Simulation summary

[r2SCANh] Rb₃GaO₃ in C2/m: computed bandgap energy = 3.97 eV
[r2SCAN+rVV10] AgSbTe₂ in R3̄m: compression modulus = 57 GPa [experiment: AgSbTe2 (rocksalt (B1), disordered Ag/Sb, Fm-3m): bulk modulus = 45 GPa (powder, 300 K, high-pressure X-ray diffraction)]
[r2SCAN, harmonic] Bi₂WO₆ in Aea2: min ω_opt(Γ) (r2SCAN, < 0 if imaginary) = -32 cm^-1, r2SCAN maximum zone-center phonon frequency without the nonanalytic correction = 989 cm^-1, softest cell-doubling zone-boundary phonon in r2SCAN (imaginary frequencies given as negative) = -36 cm^-1, frequency of the most unstable phonon mode from r2SCAN (negative, or 0 if all modes are stable) = -36 cm^-1, highest phonon frequency calculated with r2SCAN = 989 cm^-1 [experiment: Bi2WO6 (orthorhombic Aurivillius, Pca21): highest zone-centre phonon = 816 cm⁻¹ (powder, 300 K, Raman)]
[r2SCAN+rVV10] Al₂BiP in I4̄2d: lattice thermal conductivity along the a axis at room temperature from the Boltzmann transport equation with r2SCAN = 24.12 W/mK, lattice thermal conductivity along the b axis at room temperature (BTE, r2SCAN) = 24.12 W/mK, c-axis lattice thermal conductivity at room temperature from the Boltzmann transport equation with r2SCAN = 20.39 W/mK, phonon mean-free-path at a normalised accumulated thermal conductivity of 0.5 at room temperature (Peierls–Boltzmann equation, r²SCAN) = 743.7 nm, Tr(κL)/3 of the isotopically pure material at room temperature (BTE, r2SCAN functional) = 22.88 W/mK, fractional four-phonon contribution to the inverse lifetime of heat-carrying phonons at room temperature from Boltzmann transport theory at the r2SCAN level = 9.4 %
[Ziman's formula (on r2SCAN's electron-phonon coupling, with PBEsol's spin-orbit correction)] Ti₂MoAu in P4/mmm: r2SCAN phonon-limited temperature coefficient of resistivity α at room temperature with any correction for spin-orbit coupling = 0.363 % per K
[r2SCAN meta-GGA] ordered ZnTe₀.₅Se₀.₅ in R3m: compression modulus = 56 GPa
[r2SCAN+U] Sr₉Ni₇O₂₁ in R3̄c (remark: the magnetic order is undecided): highest magnetic moment on any atom = 1.68 μB, saturation magnetic polarisation Js = 0.00 T, FM stabilisation energy against the most favourable competing order = 0.0 meV per magnetic atom
[r2SCAN meta-GGA] L21 MgNi₂Sb(221) surface, no spin (remark: perhaps lowered by a distortion): E_surf = 0.89 J m⁻²
[QSGW] chalcopyrite MgSnAs₂: Eg^dir (QSGW) = 1.69 eV
[HSE06 hybrid DFT] delta-Y2S3 in P21/m: lattice thermal conductivity along the most conductive direction at room temperature from the Boltzmann transport equation with HSE06 = 4.14 W/mK
[r2SCAN meta-GGA] B33 ZrNi in Cmcm: V/N = 16.5 A^3/atom [experiment: volume = 16.65 Å³/atom (diffraction)]
[r2SCAN0] CaSc2O4 in Pnma: computed direct band gap = 6.39 eV, calculated density = 3.96 g/cm3, formation energy with respect to competing phases = -17 meV per atom [experiment: density = 3.89 g/cm³]
[r2SCAN+rVV10] LiYbSb in Pnma: enthalpy of formation = -1.06 eV per atom
[r2SCAN meta-GGA] La2Sn2O7 in P-1: compression modulus = 73 GPa [experiment: La2Sn2O7 (Fd-3m): bulk modulus = 190 GPa (polycrystal, ultrasonic resonance)]
[r2SCAN meta-GGA] Hf₂TiN(101̄3) surface in P6₃/mmc: E_surf = 2.01 J m⁻²
[r2SCAN meta-GGA] LaZn₅ in P6/mmm: enthalpy of formation = -0.35 eV per atom [experiment: formation enthalpy = -188.4 kJ/mol (powder, 298 K, solution calorimetry in liquid tin)]
[r2SCAN+D4] ordered BiOBr₀.₅Cl₀.₅ in P4/nmm: calculated density = 7.84 g/cm3, formation energy with respect to competing phases = 0 meV per atom
[r2SCAN+rVV10, from the Fermi surface] ordered Mg₀.₅Cd₀.₅ in Pm3̄m: average plasma frequency = 8.50 eV
[r2SCAN meta-GGA] PdPtGe₂ in P2₁/m: enthalpy of formation = -0.46 eV per atom
[DD-RSH-CAM with spin-orbit coupling] As2S5 in Fdd2: computed difference between the lowest direct and fundamental band gaps (E_dir − Eg) in DD-RSH-CAM = 0.04 eV
[r2SCAN meta-GGA] CsCu₄Se₃ in P4/mmm: enthalpy of formation = -0.47 eV per atom
[r2SCAN meta-GGA] ThO in Fm3̄m: net spin moment = 0.00 Bohr magnetons per atom
[DFT (PBEsol)] TbCoGa₅ in P4/mmm: compression modulus = 99 GPa
[r2SCAN+rVV10] Lu₂AgHg in Fm3̄m: calculated density = 12.15 g/cm3, formation energy with respect to competing phases = -1 meV per atom, atomization energy per atom = 3.71 eV per atom, DOS(EF) = 0.60 per eV per atom
[r2SCAN meta-GGA] Zn₂GaO₂N in P6₃mc, temperature: 300, grain: 20: lattice thermal conductivity along the most conductive direction at room temperature (BTE, r2SCAN) = 52.84 W/mK, Tr(κL)/3 of the isotopically pure material at room temperature (BTE, r2SCAN functional) = 51.50 W/mK, fractional four-phonon contribution to the inverse lifetime of heat-carrying phonons at room temperature from Boltzmann transport theory at the r2SCAN level = 8.1 %, phonon mean-free-path at a normalised accumulated thermal conductivity of 0.5 at room temperature (Peierls–Boltzmann equation, r²SCAN) = 196.4 nm, lattice thermal conductivity along the a axis at room temperature from the Boltzmann transport equation with r2SCAN = 52.84 W/mK, lattice thermal conductivity along the b axis at room temperature (BTE, r2SCAN) = 52.84 W/mK
[r2SCAN meta-GGA] Sc5GeS4 in I4/m, (001) surface: E_surf = 0.67 J m⁻²
[HSE06+D3] BiAsTeSe2 in R3m: computed bandgap energy = 0.38 eV
[r2SCAN, at 300 K with vibrations] Nd₃S₄ in I4̄3d: r2SCAN volume at room temperature including vibrational effects = 23.09 A^3/atom [experiment: volume = 22.13 Å³/atom (diffraction)]
[HSE06 hybrid DFT] AuI in P4₂/ncm: computed direct band gap = 2.61 eV
[r2SCAN meta-GGA] K2V3O8 in P4bm (remark: without LO-TO splitting): highest phonon wavenumber at q = 0 (without LO–TO splitting) = 1011 cm^-1 [experiment: highest zone-centre phonon = 972 cm⁻¹ (fresnoite, single crystal, polarised Raman scattering)]
[r2SCAN meta-GGA] Cu₂CdSiTeSe₃ in Cm: net spin moment = 0.00 Bohr magnetons per atom
[an independent-particle absorption spectrum (r2SCAN, shifted to HSE06's gap)] rutile SnO₂ in P4₂/mnm: computed absorption onset relative to the band gap = 0.79 eV, optical anisotropy Δn (589 nm) = 0.073, refractive index at a wavelength of 589 nm = 1.97 [experiment: size of the birefringence = 0.0973 (cassiterite, at 578 nm, 289 K), refractive index = 1.996 (tetragonal, at 589 nm)]